First-principles data

MgCd2S3 in Cmc21; DFT-HSE06; V/N: 24.5 Å³ per atom
MnGa3 in Fmmm; HISS; V/N: 16.8 Å³ per atom
Hf2SnS2Se4 in Cm; r²SCAN+D3(BJ); V/N: 24.4 Å³ per atom
Ti3PdPt2In3 in P-6; BEEF-vdW; V/N: 18.2 Å³ per atom
Ni3PdCu in Cmcm; EAM (force field); V/N: 12.0 Å³ per atom
Co5Ni in P-62m; MEAM (force field); V/N: 11.0 Å³ per atom
In2ZrBr6 in R-3; optB88-vdW; V/N: 32.4 Å³ per atom
Mg2SSe in I-42d; GAM; V/N: 25.1 Å³ per atom
Rh6CoPt2 in C2/m; DFT-r2SCAN; V/N: 13.9 Å³ per atom
Cu2CdSiS3Se in Cm; DFT-HSE06; V/N: 20.2 Å³ per atom
Al8N4P2SbAs in Pm; DFT-PBEsol; V/N: 15.3 Å³ per atom
MgHg7S2Te6 in Pm; PET-OMat-S (machine-learned potential); V/N: 34.6 Å³ per atom
ZrTi2Ir2RhIn3 in Amm2; DFT-PBEsol; V/N: 17.2 Å³ per atom
Sr3In3Sn2GeH3 in R3; DFT-r2SCAN; V/N: 23.8 Å³ per atom
W2S3Se in R3m; rev-vdW-DF2; V/N: 18.6 Å³ per atom
CeNiBi in F-43m; PET-OMat-S (machine-learned potential); V/N: 24.0 Å³ per atom
Cu4ZrS4 in I-42m; DFT-HSE06; V/N: 18.8 Å³ per atom
Ag2Al2STe3 in C2; DFT-r2SCAN; V/N: 28.0 Å³ per atom
tantalum disulphide in P42/mnm; HISS; V/N: 19.9 Å³ per atom [experimental value: TaS2 (Fmm2): volume 35.06 Å³/atom (diffraction)]
Ba2Bi5As in Cm; DFT-PBEsol; V/N: 34.7 Å³ per atom
Mg2ZnO3 in Ama2; DFT-PBEsol; V/N: 14.5 Å³ per atom
Zn2Ge2P3As in C2; DFT-r2SCAN; V/N: 20.5 Å³ per atom
VPd3Cu2 in P4/mmm; DFT-r2SCAN; V/N: 13.5 Å³ per atom
VWRh4 in P2/m; PET-MAD-S 1.6 (machine-learned potential); V/N: 14.0 Å³ per atom
Na3Ca2BiO6 in Fddd; MACE-MPA-0 (machine-learned potential); V/N: 13.9 Å³ per atom [experimental value: volume 13.41 Å³/atom (294 K, diffraction)]
Cu4MnTe2Se2 in C2; DFT-r2SCAN; V/N: 21.3 Å³ per atom
TiNi4 in I4/m; DFT (LDA); V/N: 10.7 Å³ per atom
HfZr5Au2N2 in I4/mmm; MS-PBEl; V/N: 17.4 Å³ per atom
Pd7SnP2 in Fmmm; DFT-PBEsol (remark: doubtful: it relaxed to a cell whose proportions differ from the given one's by over 8%); V/N: 15.2 Å³ per atom
Ti2Pd2GaSb in I-42d; N12; V/N: 18.1 Å³ per atom
HfSn2S5Se in Cm; HSE06+D3; V/N: 23.9 Å³ per atom
CuAgZnSiS4 in Pc; DFT-HSE06; V/N: 19.6 Å³ per atom